Simulation summary

Within r2SCAN, the (11-20) surface of GaAlPSb (P3m1) (8.2 Å film) is found to have an ionization potential (IP) of 5.3 eV.
Se₄SnZr (P2/m, no. 10) was studied in PBE+D3(BJ), where its volume per atom equals 25 Å³/atom.
Within PBEsol, the (010) surface of ZrTi2N3 (Immm) (8.8 Å film) is found to have a computed energy gap of 0.0 eV.
Within rSCAN, hexagonal-diamond germanium (P6₃/mmc, no. 194) (remark: doubtful: so small a gap may close between the k-points) is found to have a computed energy gap of 0.0 eV.
Within SCAN, the (100) surface of In2AlAs2Sb (Imm2) (4.4 Å film) (remark: doubtful: it includes the strain energy of another functional's geometry) is found to have a surface energy σ of 0.5 J/m².
Within r2SCAN, GeSiW (100) (C2/m, no. 12) (16.0 Å film) is found to have an electronic DOS in a window of about ±0.2 eV centered on the Fermi energy of 0.372 states/eV per atom.
Within PBE, CsH₆KRbSc (F4̄3m, no. 216) (remark: doubtful: the cell and its end members may not have kept one structure) is found to have an energy of mixing ΔE_mix (reference states: Rb₂KScH₆ and Cs₂KScH₆, both in space group Fm3̄m) of 1.017 meV per atom.
A sheet of Si3As2P was studied in PBEsol, where its E_mix (reference: SiP and SiAs sheets of the same type) equals 5.419 meV per atom.
Pd substituting for Pt in PtAsCu6 (Fm-3m) (1 in 4) was studied in r2SCAN, where its electronic DOS in a window of about ±0.4 eV centered on the Fermi energy equals 0.318 states/eV per atom.
Within PBEsol, bismuth incorporated on the silicon sublattice (BiSi) (site 2 of 2) in HfO₈Si₂Zr (I4̄m2, no. 119) (1 in 6) is found to have a length of lattice vector a of 6.614 angstrom, a unit-cell edge length c of 6.134 angstrom, an average distance from the dopant site to its 4 nearest neighbors of 2.054 angstrom and an atomic volume change ΔΩ/Ω0 of 3.412 %.
Tin incorporated on the molybdenum sublattice (SnMo) (site 2 of 2) in molybdenum mononitride (MoN) (P6₃/mmc, no. 194) (25% Sn) was studied in PBEsol, where its electronic DOS in a window of about ±0.4 eV centered on the Fermi energy equals 0.305 states/eV per atom.
MoNbSe₄ (Cm, no. 8) was studied in r²SCAN+D3(BJ) (remark: doubtful), where its electronic DOS in a window of about ±0.4 eV centered on the Fermi energy equals 0.458 states/eV per atom.
CNNb₂ (112̄0) (P6̄m2, no. 187) (6.0 Å film) was studied in PBEsol, where its mean nearest-neighbor separation equals 2.103 angstrom, its vertical distance between the film's topmost and bottommost nuclei equals 4.256 angstrom and its shortest interatomic distance equals 2.023 angstrom.
Within PBEsol, GaInN₂ (100) (Pmn2₁, no. 31) (8.4 Å film) is found to have a mean nearest-neighbor separation of 1.955 angstrom, a vertical distance between the film's topmost and bottommost nuclei of 7.042 angstrom and a shortest interatomic distance of 1.837 angstrom.
Within PBEsol, ruthenium incorporated on the cobalt sublattice (RuCo) in BCCoCu (Amm2, no. 38) (1 in 8) is found to have a ΔE_sub of 0.5 eV.
Within LDA, a nanosheet of Ga₂SSe (remark: doubtful) is found to have a hole eff. mass (directional harmonic avg.) of 4.037 m_0.
Within LDA, PdTeSe (P3m1) is found to have an electronic DOS in a window of about ±0.2 eV centered on the Fermi energy of 0.450 states/eV per atom and a Fermi velocity averaged over the Fermi surface of 5.695 10⁵ m/s.
The (001) facet of stannic sulfide (SnS₂) (Fd3̄m, no. 227) (5.2 Å film) was studied in PBE, where its electron affinity χ equals 4.4 eV. In experiments on SnS2 (2H polytype, hexagonal layered, P-3m1), the electron affinity is 4.16 eV (single crystal, (001) face, 300 K, IPES and XPS secondary electron cut-off).
Within PBEsol, orthorhombic lanthanum titanium trioxide (001) (Pnma, no. 62) (11.0 Å film) is found to have an electronic DOS in a window of about ±0.2 eV centered on the Fermi energy of 0.408 states/eV per atom.
Within PET-OMAD-S (machine-learned potential), the (10-10) surface of Sc2YN3 (P-3m1) (8.5 Å film) is found to have a surface energy σ of 3.0 J/m².
Within PBE+rVV10L, TiSi2-type titanium digermanide (100) (5.0 Å film) is found to have an electronic DOS in a window of about ±0.2 eV centered on the Fermi energy of 0.735 states/eV per atom.
Arsenic incorporated on the silicon sublattice (AsSi) (site 5 of 7) in GeSi₇Ta₂W₂ (Cm, no. 8) (3.57% As) was studied in PBEsol, where its electronic DOS in a window of about ±0.4 eV centered on the Fermi energy equals 0.240 states/eV per atom.
Within AM05, carbon incorporated on the nitrogen sublattice (CN) (site 2 of 6) in InN₃ScY (Cm, no. 8) (1 in 12) is found to have a total spin moment per cell of 0.918 μ_B and a highest spin moment of any atom of 0.201 μ_B.
A neutral carbon vacancy defect (VC) in C₂NbY (R3̄m, no. 166) (28-atom cell) was studied in PBE, where its electronic DOS in a window of about ±0.4 eV centered on the Fermi energy equals 0.272 states/eV per atom.
Within HSEsol, MnO₄V (Cmmm, no. 65) is found to have a highest spin moment of any atom of 2.728 μ_B.
Within PBE, indium incorporated on the germanium sublattice (InGe) in GeSi₃ (P4̄m2, no. 115) (1 in 8) (remark: doubtful: it includes the strain energy of another functional's geometry) is found to have a ΔE_sub of 1.2 eV.
Within PBEsol, a (001) surface slab of thorium monoantimonide (ThSb) (about 13 Å thick, with As for the outermost Sb) is found to have an E_vac − EF of 3.2 eV.
La3TiO6 (P-62m) was studied in PET-OMat-S (machine-learned potential), where its volume per atom equals 20 Å³/atom.
Within LDA, manganese incorporated on the copper sublattice (MnCu) (site 1 of 4) in Cu₉NiPt₂ (P4/mmm, no. 123) (11.1% Mn) is found to have an electronic DOS in a window of about ±0.4 eV centered on the Fermi energy of 0.426 states/eV per atom, a DOS spin polarization near EF of 2.35 %, a total spin moment per cell of 4.082 μ_B and a highest spin moment of any atom of 3.215 μ_B.
Cs₂F₆MoTl (Fm3̄m, no. 225) was studied in PBE, where its total magnetic moment per atom equals 0.3 μB/atom.
Within PBEsol, MoW (010) (Cmmm, no. 65) (8.9 Å film) is found to have an electronic DOS in a window of about ±0.2 eV centered on the Fermi energy of 0.850 states/eV per atom.
Within r2SCAN, a neutral silicon vacancy defect (VSi) (next to 1 Ge and 3 Si) in CGeSi₄ (P3m1, no. 156) (24-atom cell) is found to have an electronic DOS in a window of about ±0.4 eV centered on the Fermi energy of 0.202 states/eV per atom.